DFT results

We ran HSE on YAu₂Si₂ (space group I4/mmm) (in the unit cell of YFe₂Si₂) and found that its DOS within ~0.2 eV of EF is 0.166 states/eV per atom. We ran GGA-PBEsol on silver aluminium telluride (AgAlTe₂) (space group P3m1) and found that its elastic tensor component C44 is 10.89 GPa, its νH is 0.368, its vL (polycrystal) is 3.587 km/s, its isotropic aggregate VS is 1.637 km/s and its θD from elastic constants is 185.2 K. We ran mBEEF on SbNO (space group Cc) and found that its average volume per atom is 20 A^3/atom. We ran DD-r2SCANH on magnesium hafnate (MgHfO₃) (space group Cmcm) and found that its calculated band-gap energy is 6.2 eV. When La2Lu2S4TeSe (space group C2) is calculated with GGA-PBEsol, the me* is 0.52 m0. We ran SOGGA on Cs₂RbAsF₆ (space group Fm3̄m) (remark: without LO-TO splitting) and found that its ω_max(Γ) is 478 cm⁻¹. When BaAu₂SiTe₃Se (space group P1) (-1.6% [100] uniaxial strain) is calculated with GGA-PBEsol, the strain energy is 0.601 meV/atom and the uniaxial stress σ (positive in tension) is -0.381 GPa. We ran r²SCAN on Fr₂NaGaCl₆ (space group Fm3̄m) and found that its static relative permittivity is 8. We ran r²SCAN on TiTaSi (space group P4/nmm) and found that its DOS within ~0.4 eV of EF is 0.530 states/eV per atom and its largest normal-mode wavenumber at the simulation cell's Brillouin-zone center is 387.0 cm⁻¹. When monoclinic AgCNS is calculated with PET-OMat-S (machine-learned potential), the average volume per atom is 20 A^3/atom. In the lab, it shows a volume of 17.71 Å³/atom (diffraction). We ran TASK on magnesium telluride (MgTe) (space group F4̄3m) and found that its calculated minimum direct energy gap is 4.692 eV. As measured, it has a band gap of 3.5 eV (quoted in the Experimental column of Table 1). We ran GGA-PBEsol on CsSnCl2Br (space group Cm) (remark: doubtful) and found that its mean electronic dielectric constant ε∞ is 5.362 and its polarization-averaged long-wavelength refractive index is 2.316. When HfCu₄Pt (space group F4̄3m) is calculated with r²SCAN, the density is 13.12 g/cm³, the mean NN distance is 2.545 Å, the cell parameter a is 6.824 Å and the mean bond length between the Cu site and its 6 nearest neighbours is 2.413 Å. We ran SCAN on Ti₄SbN₂S (space group P6̄m2) and found that its average volume per atom is 13 A^3/atom. We ran GGA-PBEsol on TaNb₅N₃ (space group Cm) (remark: without LO-TO splitting) and found that its ω_max(Γ) is 611 cm⁻¹. We ran r²SCAN on β-TaNO (space group P21/c) (+1.6% biaxial strain in the (010) plane) and found that its lowest optical-branch frequency at the BZ center (negative for an imaginary mode) is 125.7 cm⁻¹, its mean electronic dielectric constant ε∞ is 7.867 and its polarization-averaged long-wavelength refractive index is 2.805. We ran GGA-PBEsol on FePt2Cd (space group P4/mmm) and found that its DOS within ~0.2 eV of EF is 0.585 states/eV per atom, its average electron speed at the Fermi level is 5.061 10⁵ m/s, its electron spin polarization in an energy window around EF is -47.70 %, its modulus of rigidity (Hill average) is 72.58 GPa, its VRH-averaged elastic modulus E is 193.4 GPa and its elastic tensor component C11 is 306.4 GPa. We ran BEEF-vdW on SnMo3Se2Te6 (space group P3m1) and found that its average volume per atom is 27 A^3/atom. We ran vdW-DF-cx on Zr6PtIn (space group Pm-3) and found that its DOS within ~0.2 eV of EF is 1.143 states/eV per atom. We ran PET-OMat-S (machine-learned potential) on Sb₂AlP₂As (space group P3̄m1) and found that its K0 is 82 GPa. When AlCoRhNi (space group Pmmm) is calculated with HISS (remark: doubtful: the cell and its end members may not have kept one structure), the excess enthalpy over a mechanical mixture of P4/mmm AlCo₂Ni and P4/mmm AlRh₂Ni is -202.9 meV/atom. When AlNb₂GaSb₂ (space group P4̄m2) is calculated with r²SCAN, the DOS within ~0.2 eV of EF is 0.464 states/eV per atom. When Pb2Fe2OS2F2 (space group I4/mmm) (on the lattice of Ba2Fe2OS2F2) is calculated with GGA-PBEsol, the calculated band-gap energy is 0.0 eV. We ran MACE-MPA-0 (machine-learned potential) on Ga₂SeTe₂ (space group Imm2) (+2% equibiaxial strain in (001)) and found that its strain energy is 4.079 meV/atom and its mean in-plane normal stress in the tension-positive convention is 1.039 GPa.